Computed values

When LiIn₂Ge (Fm3̄m) is calculated with r2SCAN, the mass per unit volume is 5.850 g/cm3, the mean distance to the closest neighbouring atom is 3.055 angstrom, the a-axis length is 7.054 angstrom and the In-site bond length averaged over the 8 nearest neighbours is 3.055 angstrom.
When InAuPtSn (P3m1) is calculated with r2SCAN, the volume is 21 Å3/atom.
We ran PBE on wurtzite aluminium phosphide (P6₃mc) and found that its CBM effective mass is 0.32 m_0.
We ran PBEsol on lithium aluminide (Fd3̄m) (constrained to the LiZn lattice) and found that its calculated band gap Eg is 0.0 eV. In the lab, unstrained LiAl (NaTl type, Fd-3m) shows a band gap of 0 eV (metallic, no gap).
We ran r²SCAN+rVV10 on PdAuSn (I4/mmm) (remark: doubtful: it includes the strain energy of another functional's geometry) and found that its ΔEf is -0.3 eV/atom.
We ran GFN1-xTB (tight binding) on CSi₃ (P3m1) and found that its volume is 16 Å3/atom.
We ran MACE-MPA-0 (machine-learned potential) on Au2PdSn (P-6m2) and found that its lowest q = 0 optical phonon frequency ν_opt (minus sign if imaginary) is 67.57 cm^-1.
We ran PET-OMAD-S (machine-learned potential) on cubic rubidium zinc fluoride (remark: without LO-TO splitting) and found that its ω_max(Γ) is 371 cm^-1.
We ran r2SCAN on β-cristobalite silicon dioxide (I4̄2d) (under biaxial strain of +2.25% in the (001) plane) and found that its volume is 16 Å3/atom. In experiments on unstrained SiO2 (P3221), the volume is 12.56 Å³/atom (298 K, diffraction).
When AuCu3-type ScIn₃ is calculated with PBE, the calculated band gap Eg is 0.0 eV.
When SnPbTe₂ (P4/mmm) is calculated with PET-OMAD-S (machine-learned potential), the G_VRH is 21.05 GPa, the aggregate Young's modulus Y (VRH) is 54.29 GPa, the ω_max(Γ) of the simulation cell is 83.15 cm^-1, the mixing energy relative to PbTe and SnTe in the Fm3̄m structure is 4.932 meV atom⁻¹, the ν_VRH is 0.289 and the longitudinal sound velocity vl (polycrystalline) is 3.084 km/s.
We ran PBEsol on α-thallium metal and found that its a-axis length is 3.511 angstrom, its lattice constant c is 5.379 angstrom, its mass per unit volume is 11.82 g/cm3 and its mean distance to the closest neighbouring atom is 3.368 angstrom. When it is measured, a = 3.456 Å (α hexagonal) and the density is 11.85 g/cm³ (hex).
When Sr₂HgN₂ (I4/mmm) is calculated with PBEsol, the calculated min. direct gap is 0.839 eV.
When In₂GaN₃ (I4/mmm) is calculated with GW (G0W0@PBE), the calculated min. direct gap is 1.573 eV.
When YAlN₂ (P3m1) is calculated with PBEsol, the Debye temperature from elastic constants is 438.3 K.
We ran PBEsol on ordered Sc₀.₅Ga₀.₅N (P3m1) (remark: doubtful) and found that its c-axis component of the lattice thermal conductivity tensor at 300 K is 37.30 W/mK.
When CaMg₂As₂ (P3̄m1) (+1.5% biaxial (0001) strain at constant perpendicular cell length) is calculated with PBEsol, the strain energy is 4.342 meV atom⁻¹ and the average in-plane stress (σxx + σyy)/2 (tensile > 0) is 1.999 GPa.
We ran EAM (force field) on delta-Al₃Ni₂ (P3̄m1) (+2% uniaxial deformation along [0001]) and found that its volume is 16 Å3/atom.
When LiF (Fm-3m) (at 6 GPa) is calculated with PET-MAD-S 1.6 (machine-learned potential), the volume is 7 Å3/atom. Measurements on LiF (Fm-3m) at ambient pressure find a volume of 8.17 Å³/atom (diffraction).
We ran PBE on Al2AsSb (P-4m2) and found that its bulk modulus B0 is 58 GPa.
When vacancy-ordered double perovskite Cs2SnCl6 (Fm-3m) (-0.5% biaxial strain in the (001) plane) is calculated with AM05, the volume is 34 Å3/atom. Experiment gives unstrained Cs2SnCl6 (Fm-3m) a volume of 30.97 Å³/atom (diffraction).
When cesium iodide (Fm3̄m) is calculated with PBEsol, the CBM effective mass is 0.33 m_0. When CsI (CsCl type, Pm-3m) is measured, the electron mass is 0.42 m_e (band mass, not polaron mass).
When NbTiN2 (P-6m2) is calculated with MACE-MPA-0 (machine-learned potential), the c44 is 152.3 GPa, the ν_VRH is 0.247, the longitudinal sound velocity vl (polycrystalline) is 8.717 km/s, the aggregate shear-wave velocity VS is 5.055 km/s and the Debye temperature from elastic constants is 771.1 K.
We ran PBEsol on hcp hafnium and found that its bulk modulus B0 is 115 GPa. As measured, it has a bulk modulus of 112.9 GPa (hcp (alpha), high-pressure XRD).